crystal & symmetry & system & functional & result & experimental value \\
\hline
TaMo2 & I4/mmm & - & DFT (PBEsol) & phonon contribution to the resistivity at T = 300 K along the best-conducting axis 3.71 uOhm cm; ρ$_{max}$/ρ$_{min}$ over crystal directions 1.19; electrical resistivity of a square nanowire 8 nm wide at 300 K 15.3 uOhm cm & - \\
Na$_7$SbS$_6$ & R3, #146 & - & r2SCAN meta-GGA & atomic volume 24.9 Å3/atom & - \\
NbHSe2 & P63/mmc & - & optB86b-vdW & atomic volume 17.0 Å3/atom & - \\
InAl$_3$P$_4$ & R3m, #160 & start: r²SCAN & G0W0 from r²SCAN & min. E$_g$^dir (G0W0, r2SCAN start) 3.10 eV; E$_g$,dir − E$_g$ (G0W0 on r2SCAN) 1.02 eV & - \\
La2Ru2I & R-3m & - & r²SCAN+rVV10 & E$_f$ -0.69 eV per atom & - \\
LaTeF & P63/mmc & - & HSE06 hybrid DFT & theoretical bandgap 1.62 eV & - \\
Zr$_3$Ru$_3$As$_2$P & P$\bar{6}$2m, #189 & - & isotropic Eliashberg theory in PBEsol & superconducting transition temperature from isotropic Eliashberg theory 9.8 K & - \\
Mg$_3$Sb & P$\bar{3}$m1, #164 & spin-restricted & r2SCAN meta-GGA & theoretical bandgap 0.00 eV & - \\
CaPbSn & R3m, #160 & - & PBEsol, quasi-harmonic to first order & mean linear thermal expansivity at 300 K calculated with the PBEsol functional 15.5 ×10⁻⁶ K⁻¹; average α$_L$ (PBEsol, 300–1000 K) 15.8 ×10⁻⁶ K⁻¹; PBEsol Grüneisen parameter γ at 300 K 1.29; PBEsol thermal pressure coefficient at 300 K 1.65 MPa/K & - \\
Rb2PtAs2 & Cmcm & - & r²SCAN+rVV10 & theoretical bandgap 0.59 eV & - \\
InAl$_3$Se$_4$ & R3m, #160 & - & HSE06 hybrid DFT & theoretical bandgap 1.87 eV & - \\
La2H5 & R-3m & - & r²SCAN+rVV10 & E$_f$ -0.73 eV per atom & - \\
Li$_2$GeWO$_6$ & R3, #146 & - & HSE06 hybrid DFT & magnetic moment per atom 0.00 μ_B/atom & - \\
cubic zirconium oxide & - & - & r²SCAN+rVV10 & atomic volume 10.9 Å3/atom & volume 11.34 Å³/atom (diffraction) \\
CsIr$_2$As$_2$ & I4/mmm, #139 & - & DFT (PBEsol) & atomic volume 23.3 Å3/atom & - \\
CdInAlTe4 & I-4 & - & r²SCAN+rVV10 with independent particles and r²SCAN+rVV10's gap & ion-clamped dielectric constant within the independent-particle approximation (IPA) 8.46; spread of the absorption onset energy E$_{onset}$ between polarisations 0.03 eV & - \\